First-principles data

Compound; Space group; Case; experimental value; Method; Remark; Result
NaCa₂Fe₂N₃; Cc; -; -; r2SCAN; -; largest on-site spin moment 2.661 Bohr magnetons
BiNi2GaO6; R3; -1.2% biaxial strain in the (11-20) plane; -; r2SCAN; -; "largest on-site spin moment 1.528 Bohr magnetons; strain energy 2.467 meV per atom; average in-plane stress (tensile positive) -3.147 GPa"
Ca₂FeO₃Cl; P4/nmm; -; ordered moment = 3.89 μB (for Fe, at 4 K, by neutron diffraction, on a powder); HSE06; -; largest on-site spin moment 4.168 Bohr magnetons
Cu2GaTiS4; I-4; -; -; r2SCAN; -; largest on-site spin moment 0.844 Bohr magnetons
HgMn₂GeO₆; R3; -; -; OFR2; -; largest on-site spin moment 4.360 Bohr magnetons
HfZrVTe₆; Cm; AFM, alternating (010) planes; -; HSEsol; -; largest on-site spin moment 2.042 Bohr magnetons
Ba₂MnP₂O₈; C2/m; (001)-plane biaxial strain: +0.8%; -; GAM; -; largest on-site spin moment 4.544 Bohr magnetons
HgMn₃Se₃Te; P3m1; AFM, alternating (112̄0) planes; -; r2SCAN; -; "largest on-site spin moment 4.430 Bohr magnetons; E − EFM (FM-initialized reference) -86.10 meV per Mn atom"
FePdSe₄; C2/m; uud state; -; r2SCAN+rVV10; -; largest on-site spin moment 2.539 Bohr magnetons
CrOCl; -; sheet, -1% uniaxial strain in its plane, at right angles to a shortest lattice vector; -; r2SCAN; -; "largest on-site spin moment 2.913 Bohr magnetons; strain energy 1.418 meV per atom; uniaxial stress as force per unit width (positive for tension) -2.039 N/m"
Mn₂RuC₆N₆; P3̄1m; -; -; mTASK; -; largest on-site spin moment 4.608 Bohr magnetons
Co2CrGaO6; R3; +1.6% biaxial strain in the (0001) plane; -; vdW-DF-C09; -; largest on-site spin moment 2.473 Bohr magnetons
oxygen (O); R3̄m; at 1.5 gigapascals; -; r2SCAN+D3(BJ)+SOC; -; "largest on-site spin moment 0.834 Bohr magnetons; largest magnitude of the atomic orbital moment μL 0.000 Bohr magnetons"
VI3; C2/m; -; -; rVV10; -; largest on-site spin moment 2.080 Bohr magnetons
Ce2Ag2O2TeS; Imma; -; -; SOGGA; -; largest on-site spin moment 0.839 Bohr magnetons
Fe₂AsI; R3m; -; -; HSE06; -; largest on-site spin moment 3.135 Bohr magnetons
RbNaMnH6; F-43m; on the lattice of KNaMnH6; -; WC; -; "largest on-site spin moment 2.963 Bohr magnetons; magnetocrystalline anisotropy per atom (positive favours an easy axis over an easy plane) 0.000 meV per atom; magnetocrystalline anisotropy energy density (positive for an easy axis) 0.000 MJ/m³; orbital magnetic moment of the most magnetic element 0.006 Bohr magnetons"
Na₂MnS₂; Ibam; -; -; HSE06; not the ground state; largest on-site spin moment 4.438 Bohr magnetons
InGaCrAlO6; R3; spins parallel; -; PBEsol; -; largest on-site spin moment 2.327 Bohr magnetons
TiCrSb; Pnma; -; -; HSE06; doubtful; largest on-site spin moment 3.440 Bohr magnetons
Cu3Au-type MnPt₃; -; tetrahedral spin order; MnPt3 (Cu3Au type, Pm-3m): ordered moment = 3.64 μB (for Mn, ordered state); PBEsol; -; largest on-site spin moment 3.667 Bohr magnetons
Cs₂FeF₆; P3̄m1; AFM, alternating (101̄1) planes; -; PBEsol; -; "largest on-site spin moment 3.240 Bohr magnetons; ΔE relative to the FM-initialized calculation -44.99 meV per Fe atom"
MnGe₄Se₅; I4; -; -; PBEsol+U+SOC; not the ground state; "largest on-site spin moment 4.506 Bohr magnetons; largest magnitude of the atomic orbital moment μL 0.009 Bohr magnetons"
In₂VF₆; C2/m; -; -; PBEsol+U; -; largest on-site spin moment 1.079 Bohr magnetons